formula & space group & system & functional & remark & result & experiment \\
\hline
WMo2Si6 & C222 & - & PBEsol & - & volume 13.3 Å3/atom & - \\
Zn$_{4}$SeS$_{3}$ & P-43m, #215 & - & Stillinger-Weber (force field) & - & volume 20.8 Å3/atom & - \\
GaAlPSb & R3m & (11-20) surface, 6.2 Å film & HSE06@PBE & - & calculated direct band gap 0.755 eV & - \\
InGa$_{3}$AlP$_{5}$ & R3m, #160 & (11-20) facet, 3.9 Å thick film & HSE06 & - & VBM depth below vacuum 6.14 eV & - \\
Sn$_{6}$Ge$_{3}$Si$_{5}$ & Cm, #8 & Sb substituting for Sn (site 2 of 6), 16.7% Sb-doped & r2SCAN & - & unit-cell parameter a 18.54 Å; b lattice parameter 4.257 Å; c-axis length 10.11 Å; mean distance between the dopant and its 4 nearest neighbours 2.791 Å; per-atom volume change ΔV/V$_{0}$ 0.473 % & - \\
cubic BAs & F-43m & - & PBEsol & - & volume 13.6 Å3/atom & volume 13.63 Å³/atom (diffraction) \\
Fe$_{2}$Co & Cmme, #67 & (110) facet, 3.5 Å thick film & MEAM (force field) & - & surface energy σ 2.36 J/m2 & - \\
Sn3Si3N8 & Pm & neutral Xe interstitial, 28-atom cell & HSE06@PBE & - & calculated widest DOS gap near the Fermi level E$_{F}$ 2.579 eV; calculated highest occupied to lowest unoccupied eigenvalue gap 2.579 eV & - \\
GaAl$_{4}$Sb$_{5}$ & Cm, #8 & Te substituting for Sb (next to 4 Al), 1-in-15 replacement & r2SCAN & - & unit-cell parameter a 7.553 Å; b lattice parameter 21.80 Å; c-axis length 4.410 Å; mean distance between the dopant and its 4 nearest neighbours 2.769 Å; per-atom volume change ΔV/V$_{0}$ 0.888 % & - \\
Zr$_{2}$HfTiO$_{8}$ & Immm, #71 & - & AM05 & doubtful: it includes the strain energy of another functional's geometry & ΔE$_{mix}$ vs. Cmmm ZrTiO$_{4}$ and Cmmm ZrHfO$_{4}$ 2.337 meV per atom & - \\
Ge$_{3}$Si$_{3}$N$_{8}$ & P-6, #174 & In substituting for Ge, 1-in-6 replacement & PBEsol & doubtful: the moment doesn't fit the electron count, so bands are partly filled on this k-mesh & net μ$_{spin}$ per cell 0.673 μ_B; maximum atom-resolved spin moment 0.104 μ_B & - \\
In2PSb & R3m & (11-20) surface, 8.9 Å film & revPBE+D3(BJ) & - & VBM depth below vacuum 4.77 eV & - \\
Mo$_{3}$SSe$_{5}$ & Cm, #8 & 2D form, layer count 3 & HSE06@PBE & doubtful & VBM depth below vacuum 4.69 eV & - \\
B1 niobium monocarbide & - & - & PBE & - & density of states within about 0.4 eV of the Fermi energy 0.355 states/eV per atom & - \\
alpha-cristobalite GeO2 & P41212 & (001) surface, 5.5 Å film & HSE06@PBE & - & VBM depth below vacuum 9.57 eV & - \\
cubic sodium magnesium fluoride & - & - & SevenNet-0 (machine-learned potential) & - & volume 12.4 Å3/atom & NaMgF3 (Pnma): volume 11.21 Å³/atom (200 K, diffraction) \\
HfTaSi$_{2}$ & R-3m, #166 & neutral native Si interstitial, 28-atom supercell, elemental reference states & PBE & doubtful: it includes the strain energy of another functional's geometry & defect formation energy 1.94 eV & - \\
magnesium metavanadate & C2/m, #12 & (110) facet, 13.0 Å thick film & PBE & - & conduction band minimum below the vacuum level 5.24 eV & - \\
InAlN$_{2}$ & I-42d, #122 & (110) facet, 10.0 Å thick film & PW91 & doubtful: it includes the strain energy of another functional's geometry & surface energy σ 1.77 J/m2 & - \\
SnGeSi10 & Pm & - & MACE-MPA-0 (machine-learned potential) & - & enthalpy of formation 0.05 eV/atom & - \\
PtTe & R-3m, #166 & 2D form, layer count 2 & LDA & - & work function Φ 4.83 eV & - \\
GeSi$_{2}$O$_{6}$ & C2, #5 & neutral O vacancy (site 2 of 3), 36-atom supercell, elemental reference states & r2SCAN & doubtful: it includes the strain energy of another functional's geometry & defect formation energy 5.89 eV & - \\
Bi$_{4}$Sb$_{4}$S$_{6}$TeSe$_{5}$ & Pm, #6 & - & r2SCAN+rVV10 & - & hole conductivity effective mass (directional harmonic mean) 0.488 mₑ & - \\
K$_{4}$Na$_{4}$AsPCl$_{2}$ & Pm, #6 & - & PBE & - & calculated highest occupied to lowest unoccupied eigenvalue gap 0.066 eV & - \\